compound  space group  system  theory  volume [Å^3/atom]  lab value
Fe₂Ag₄O₅  Fddd  -  PBE+U  13.8  -
Cu3Au-type Zn₃Ti  -  -  PET-OMAD-S (machine-learned potential)  14.3  volume = 15.20 Å³/atom (diffraction)
copper  -  -  PBE  12.0  volume = 11.81 Å³/atom (diffraction)
CdIrTh  P6̄2m  -  MACE-MPA-0 (machine-learned potential)  22.6  -
PtPdCo2  C2/m  -  EAM (force field)  13.0  -
4H-GeC  P63mc  -1% biaxial strain in the (0001) plane  LDA  11.2  -
AlGa₂P₃  I4̄m2  -  PBEsol  20.2  -
InGaAlP3  P3m1  -2% biaxial strain in the (0001) plane  PBEsol  21.3  -
WMoS3Se  P3m1  -0.5% biaxial strain in the (0001) plane  SevenNet-l3i5+D3(BJ) (machine-learned potential)  17.8  -
Ni₂CoHf₂Si₄  Imm2  at 2.5 GPa  PBE  15.3  -
RuGe  Pm-3m  -  r2SCAN  13.7  -
AlCu₆Ir  R3̄m  -  SevenNet-l3i5 (machine-learned potential)  12.6  -
TiSi₂O₆  C2  -  PBE  15.4  -
AlTa2C3  Cmcm  -  PBEsol  10.6  -
Sc3BAl2N6  Amm2  -  PET-MAD-S 1.6 (machine-learned potential)  11.2  -
GeSiO₄  Cmmm  at 3 GPa  PBEsol+D3  8.6  -